{"compound": "1T-tin disulfide", "system": "Rh replacing Sn, 1 in 9", "observed": "SnS2 (P-3m1): band gap 2.28 eV (single crystal, p-type, halogen-free vapor transport, 5% excess sulfur)", "method": "BEEF-vdW", "remark": "doubtful: the cells may be in different spin or electronic states, so their differences needn't come from the stated change", "calculated maximum bandgap in the neighbourhood of the Fermi energy [eV]": 1.639}
{"compound": "zincblende boron phosphide", "system": "Sb replacing B, 1 in 27", "observed": "undoped BP (F-43m): band gap 2.0 eV (298 K)", "method": "r2SCAN", "calculated maximum bandgap in the neighbourhood of the Fermi energy [eV]": 1.090, "calculated HOMO-LUMO energy gap ΔEHL [eV]": 0.000}
{"compound": "YSc2GaN4", "space_group": "Pm", "system": "Ti substituting for Sc (site 2 of 2), 1 in 8", "method": "PBEsol", "calculated maximum bandgap in the neighbourhood of the Fermi energy [eV]": 1.308, "calculated HOMO-LUMO energy gap ΔEHL [eV]": 0.000}
{"compound": "pyrite-type GeN2", "space_group": "Pa-3", "method": "vdW-DF-C09", "calculated maximum bandgap in the neighbourhood of the Fermi energy [eV]": 2.472, "calculated HOMO-LUMO energy gap ΔEHL [eV]": 2.472}
{"compound": "vacancy-ordered double perovskite rubidium hexaiodotellurate", "space_group": "P4/mnc, tetragonal", "observed": "optical gap 1.46 eV (300 K, diffuse reflectance)", "method": "DD-RSH-CAM", "calculated maximum bandgap in the neighbourhood of the Fermi energy [eV]": 2.968, "calculated HOMO-LUMO energy gap ΔEHL [eV]": 2.968}
{"compound": "ZnHgCd2Te4", "space_group": "Pmm2, orthorhombic", "system": "neutral Cd-on-Zn antisite defect, 32-atom cell", "method": "r2SCAN", "calculated maximum bandgap in the neighbourhood of the Fermi energy [eV]": 0.766, "calculated HOMO-LUMO energy gap ΔEHL [eV]": 0.766}
{"compound": "zinc sulphide", "space_group": "P3m1, trigonal", "observed": "ZnS (phase not stated): band gap 3.6 eV (300 K)", "method": "HSE06", "calculated maximum bandgap in the neighbourhood of the Fermi energy [eV]": 3.312, "calculated HOMO-LUMO energy gap ΔEHL [eV]": 3.312}
{"compound": "SnSrNa2I6", "space_group": "R3, rhombohedral", "system": "Cl replacing I (site 1 of 2), 1 in 18", "method": "HISS", "calculated maximum bandgap in the neighbourhood of the Fermi energy [eV]": 3.946, "calculated HOMO-LUMO energy gap ΔEHL [eV]": 3.946}
{"compound": "calcium fluoride", "space_group": "Pnma, orthorhombic", "observed": "CaF2 (fluorite, Fm-3m): band gap 12.0 eV", "method": "LDA", "calculated maximum bandgap in the neighbourhood of the Fermi energy [eV]": 7.436, "calculated HOMO-LUMO energy gap ΔEHL [eV]": 7.436}
{"compound": "SnSi2N4", "space_group": "Pm, monoclinic", "system": "Ga replacing Si (site 3 of 4), 1 in 8", "method": "HSE06", "calculated maximum bandgap in the neighbourhood of the Fermi energy [eV]": 2.758, "calculated HOMO-LUMO energy gap ΔEHL [eV]": 0.000, "total spin moment per cell [μ_B]": 1, "maximum atom-resolved spin moment [μ_B]": 0.209}
{"compound": "yttrium iodide", "system": "Hf replacing Y in a sheet, 1 in 8", "method": "HSE06", "calculated maximum bandgap in the neighbourhood of the Fermi energy [eV]": 2.669, "calculated HOMO-LUMO energy gap ΔEHL [eV]": 1.250, "total spin moment per cell [μ_B]": 1, "maximum atom-resolved spin moment [μ_B]": 0.655}
{"compound": "Ruddlesden-Popper ZrBa2O4", "space_group": "I4/mmm, tetragonal", "method": "optB88-vdW", "calculated maximum bandgap in the neighbourhood of the Fermi energy [eV]": 3.159, "calculated HOMO-LUMO energy gap ΔEHL [eV]": 3.159}
{"compound": "Ga5InP4As2", "space_group": "C222, orthorhombic", "system": "neutral P-on-Ga antisite defect (site 2 of 3), 24-atom cell", "method": "r2SCAN", "calculated maximum bandgap in the neighbourhood of the Fermi energy [eV]": 0.280, "calculated HOMO-LUMO energy gap ΔEHL [eV]": 0.000}
{"compound": "CsC", "space_group": "Pnma", "method": "r2SCANh", "calculated maximum bandgap in the neighbourhood of the Fermi energy [eV]": 4.144, "calculated HOMO-LUMO energy gap ΔEHL [eV]": 4.144}
{"compound": "CoAsS", "space_group": "Pca21", "system": "Si substituting for As, 1 in 8", "observed": "undoped CoAsS (cobaltite, Pca21): band gap 0.75 eV (298 K)", "method": "HSE06", "calculated maximum bandgap in the neighbourhood of the Fermi energy [eV]": 1.508, "calculated HOMO-LUMO energy gap ΔEHL [eV]": 0.000}
{"compound": "LiInPb2O6", "space_group": "R3", "system": "Sn substituting for In, 1 in 4", "method": "r2SCAN", "calculated maximum bandgap in the neighbourhood of the Fermi energy [eV]": 0.813, "calculated HOMO-LUMO energy gap ΔEHL [eV]": 0.000}
{"compound": "strontium thiogallate", "space_group": "Cccm, orthorhombic", "observed": "SrGa2S4 (orthorhombic, Fddd): band gap 4.4 eV", "method": "HSE06", "calculated maximum bandgap in the neighbourhood of the Fermi energy [eV]": 3.866, "calculated HOMO-LUMO energy gap ΔEHL [eV]": 3.866}
{"compound": "AuLaSrSTe2", "space_group": "Cmcm, orthorhombic", "system": "neutral S vacancy, 36-atom cell", "method": "sX-LDA", "calculated maximum bandgap in the neighbourhood of the Fermi energy [eV]": 1.160, "calculated HOMO-LUMO energy gap ΔEHL [eV]": 1.160}
{"compound": "Cu2AgPS4", "space_group": "Pmn21, orthorhombic", "system": "Te replacing S (site 2 of 3), 1 in 16", "method": "r2SCAN", "calculated maximum bandgap in the neighbourhood of the Fermi energy [eV]": 1.408, "calculated HOMO-LUMO energy gap ΔEHL [eV]": 1.408}
{"compound": "PdRb2SSe", "space_group": "Cmc21, orthorhombic", "method": "DD-r2SCANH", "calculated maximum bandgap in the neighbourhood of the Fermi energy [eV]": 2.544, "calculated HOMO-LUMO energy gap ΔEHL [eV]": 2.544}
{"compound": "Rb2Ag4S3", "space_group": "C2/m", "system": "Pb substituting for Ag (8-fold site), 12.5% Pb", "method": "HSE06", "calculated maximum bandgap in the neighbourhood of the Fermi energy [eV]": 0.702, "calculated HOMO-LUMO energy gap ΔEHL [eV]": 0.000}
{"compound": "Ga4BaO7", "space_group": "C2/c, monoclinic", "system": "neutral O vacancy (site 2 of 4), 24-atom cell", "method": "PBEsol", "calculated maximum bandgap in the neighbourhood of the Fermi energy [eV]": 2.392, "calculated HOMO-LUMO energy gap ΔEHL [eV]": 2.392}
{"compound": "half-Heusler NbIrGe", "space_group": "F-43m", "system": "neutral Ge vacancy, 48-atom cell", "method": "DD-r2SCANH", "calculated maximum bandgap in the neighbourhood of the Fermi energy [eV]": 0.209, "total spin moment per cell [μ_B]": 2, "maximum atom-resolved spin moment [μ_B]": 0.109}
{"compound": "W2SeTe3", "system": "V substituting for W (next to 2 Se and 4 Te) in a sheet, 1 in 12", "method": "HSE06", "calculated maximum bandgap in the neighbourhood of the Fermi energy [eV]": 1.257, "calculated HOMO-LUMO energy gap ΔEHL [eV]": 0.000}